Within PBE+D3(BJ), tetrachlorostannane (P2/c) (remark: doubtful) is found to have a volume of 27.0 Å³/atom.

Within RPBE, GeZr₂O₆ (C2) is found to have a volume of 21.3 Å³/atom.

AlIn₂ScO₆ (R3) ([11̄00] axis strained uniaxially by +1%) was studied in SevenNet-l3i5+D3(BJ) (machine-learned potential), where its volume equals 11.4 Å³/atom.

FeCoGeSi (P21) (+0.5% biaxial strain in the (001) plane) was studied in PET-OMat-S (machine-learned potential), where its volume equals 11.8 Å³/atom.

Within SevenNet-0 (machine-learned potential), Bi₂ZnMnNa₂ (P4̄m2) is found to have a volume of 26.5 Å³/atom.

Al₆WTi (C2/m) was studied in EAM (force field) (remark: doubtful: it relaxed to a cell whose proportions differ from the given one's by over 8%), where its volume equals 16.8 Å³/atom.

ordered Ga₀.₇₅Al₀.₂₅Te₀.₁₂₅Se₀.₈₇₅ (P3m1) (at p = 2 GPa) was studied in r2SCAN+D3(BJ), where its volume equals 23.9 Å³/atom.

Experiment gives Ag2S (P21/c) at ambient pressure a volume of 18.90 Å³/atom (diffraction). Ag2S (Fm-3m) (at 4 GPa) was studied in LDA+SOC, where its volume equals 17.4 Å³/atom.

In experiments on unstrained PtTe (R-3m), the volume is 22.65 Å³/atom (diffraction). PtTe (R3̄m) ([11̄00] axis strained uniaxially by +3%) was studied in DFT (LDA), where its volume equals 22.3 Å³/atom.

AlSc₂LuN₄ (I4/mmm) (at p = 6 GPa) was studied in DFT-PBEsol, where its volume equals 10.8 Å³/atom.

Within DFT-PBEsol, ordered Hf₀.₅Zr₀.₅Se₂ (Cmmm) is found to have a volume of 25.6 Å³/atom.

When unstrained Sc2H3P3O9 (P63/m) is measured, the volume is 13.52 Å³/atom (293 K, diffraction). Sc₂H₃P₃O₉ (P6₃/m) (+3.6% (0001) biaxial strain) was studied in SevenNet-0 (machine-learned potential), where its volume equals 15.5 Å³/atom.